Computed values

r²SCAN gives NbMnP (space group Pnma) a formation enthalpy of -0.9 eV per atom.
r²SCAN predicts that hcp Co (space group P6$_3$/mmc) has a ρ$_{calc}$ of 9.21 g/cc, an E$_{hull}$ (compound itself excluded from the hull) of 34 meV per atom, a cohesive energy of the solid of 4.70 eV per atom and an electronic density of states at the Fermi level N(E$_F$) of 0.79 per eV per atom. Experimentally, it has a density of 8.9 g/cm³ (hexagonal, 298 K) and a cohesive energy of 424 kJ/mol (enthalpy of sublimation).
r²SCAN gives BaLaTe$_4$ (space group Pmma) a volume of 35 Å³/atom.
r2SCAN+rVV10 predicts that HgV$_2$O$_6$ (space group Pbcn) has a volume of 11 Å³/atom. Experiment gives HgV2O6 (Pbca) a volume of 11.81 Å³/atom (diffraction).
r2SCAN+rVV10 predicts that SmInS$_3$ (space group R3c) has a ρ$_{calc}$ of 4.94 g/cc and an E$_{hull}$ (compound itself excluded from the hull) of 98 meV per atom. Experimentally, SmInS3 (orthorhombic, Pbam) has a density of 5.08 g/cm³ (directly measured density).
r²SCAN gives Pd$_{12}$PtCu$_6$ (space group R-3) a volume of 14 Å³/atom.
r²SCAN predicts that MgPt$_6$Cu (space group Fm-3m) has a B$_0$ of 224 GPa.
HSE predicts that Cu6TaVS8 (space group P-4m2) has a ρ$_{calc}$ of 4.30 g/cc and an E$_{hull}$ (compound itself excluded from the hull) of 0 meV per atom.
PBE0 gives SrZn$_7$Hf$_8$F$_{48}$ (space group R-3) (nonmagnetic calculation) a formation enthalpy of -3.5 eV per atom.
HSE gives La2GaN3 (space group C2/c) a N$_v$*K* (electrons, HSE06) of 1.4, a m$_e$* (HSE06, lightest direction) of 0.71 m0, a maximum eigenvalue of the electron effective mass tensor at the HSE06 level of 1.32 m0, a smallest HSE06 direct gap between the first and second conduction bands near the band edge of 0.01 eV, an assured electron complexity factor (HSE06) of 1.4 and an assured conduction-band density of states effective mass at the HSE06 level of 1.10 m0.
r²SCAN predicts that the (010) face of Hg$_2$BeTe$_3$ (space group Cmc2$_1$) has a surface energy σ of 0.2 J/m².
band alignment in G0W0 (on r2SCAN's bands) gives the (001) surface of BaGe2O5 (space group Cmce) an IP (G0W0) of 6.50 eV and a depth of the G0W0 conduction band minimum below the vacuum level at the most stable surface of 1.80 eV.